Simulation summary

| Compound | Space group | System | Method | Remark | Result | experiment |
|---|---|---|---|---|---|---|
| KRb5F6 | C2/m, monoclinic | - | DFT (PBEsol) | - | volume 21.5 Å³ per atom | - |
| Ag4Al | R-3m, rhombohedral | (10-11) facet, film thickness 5.0 Å | r2SCAN meta-GGA | - | work function 4.31 eV | - |
| ordered Hf0.8Zr0.2Se2 | C2/m, monoclinic | - | r2SCAN+D3(BJ) | - | mean spacing of the layers 6.192 Å | - |
| europium(II) fluoride | Fm-3m, cubic | - | DFT (PBE) | - | magnetic moment 2.33 μB per atom | - |
| PtAs | P63/mmc | - | DFT (PBEsol) | - | density of states within about 0.4 eV of the Fermi level 0.486 states/eV per atom | - |
| In2GaSe2S | - | 2D slab | HSE06@PBE | - | calculated band gap 2.58 eV | - |
| SnCuO2 | P4mm, tetragonal | 2D slab, N = 2 layers | PBE+D3(BJ) | - | cleavage energy 0.39 J/m² | - |
| wurtzite magnesium selenide | P6_3mc, hexagonal | (10-10) facet, film thickness 14.6 Å | r2SCAN+D3(BJ) | doubtful: it includes the strain energy of another functional's geometry | surface energy 0.62 J/m² | - |
| Cd6S5Te | P3m1, trigonal | Li dopant on a Cd site (LiCd) (site 4 of 6), 16.7% Li-doped | LDA (VWN) | doubtful | net spin moment of the cell 0.338 μB; largest spin moment on one atom 0.189 μB | - |
| silicon | I4_1/amd, tetragonal | (001) biaxial strain, ε_∥ = +1% | GFN1-xTB (tight binding) | - | calculated widest gap near the Fermi level 0.421 eV; calculated gap between filled and empty levels 0.421 eV | unstrained Si (cubic, Fd-3m): band gap = 1.09 eV (300 K) |
| MgScAlO4 | R3m | (11-20) surface, 8.1 Å film | DFT (PBEsol) | - | ionization energy 5.68 eV | - |
| δ3-molybdenum mononitride | - | - | revPBE | - | density of states within about 0.4 eV of the Fermi level 0.403 states/eV per atom | - |
| orthorhombic platinum silicide | - | (001) facet, film thickness 9.0 Å | RPBE | - | work function 4.73 eV | PtSi (Pnma): work function = 4.97 eV |
| wurtzite aluminum nitride | P6_3mc, hexagonal | C dopant on a N site (CN), 4.17% C-doped | DFT (PBEsol) | - | calculated widest gap near the Fermi level 3.345 eV; calculated gap between filled and empty levels 0.312 eV | undoped AlN (P63mc): band gap = 6.1 eV |
| potassium | - | film with its surfaces parallel to the (001) planes, around 8 angstroms thick, outermost potassium swapped out for cesium | DFT (PBE) | - | work function 2.02 eV | - |
| niobium carbide | P6_3/mmc, hexagonal | (10-10) facet, film thickness 10.8 Å | DFT (PBE) | - | work function 3.54 eV | NbC (Fm-3m): work function = 4.02 eV (298 K) |
| W2MoS3Se3 | Cm, monoclinic | 2D slab, N = 2 layers | SCAN | doubtful | electron affinity 4.27 eV | - |
| hexagonal zinc metatitanate | - | (0001) facet, film thickness 13.8 Å | rigid-ion Morse (force field) | - | surface energy 0.98 J/m² | - |
| C | - | F substituting for C in a sheet, under +3.2% of biaxial strain in its plane, 1 in 32 | DFT (PBE) | - | net spin moment of the cell 1 μB; largest spin moment on one atom 0.235 μB | - |
| In5GaAl4Sb10 | Pm | - | DFT (PBEsol) | doubtful: the gap is so narrow that the bands may be inverted | electron effective mass 0.02 electron masses | - |
| ordered InSe0.5S0.5 | Pm, monoclinic | 2D slab, thickness 1 layer | DFT-LDA | - | electron affinity 4.77 eV | - |
| Ge2Sb2Te5 | P-1 | (110) surface, 10.1 Å film | LAK | doubtful: it includes the strain energy of another functional's geometry | surface energy 0.06 J/m² | - |
| RuCuAl12 | Amm2, orthorhombic | Ga dopant on an Al site (GaAl) (next to 9 Al and 2 Ru), 1-in-48 replacement | SevenNet-0 (machine-learned potential) | - | substitution energy 0.21 eV | - |
| NaCrSe2 | R-3m | - | SevenNet-0 (machine-learned potential) | - | volume 21.1 Å³ per atom | volume = 20.50 Å³/atom (300 K, diffraction) |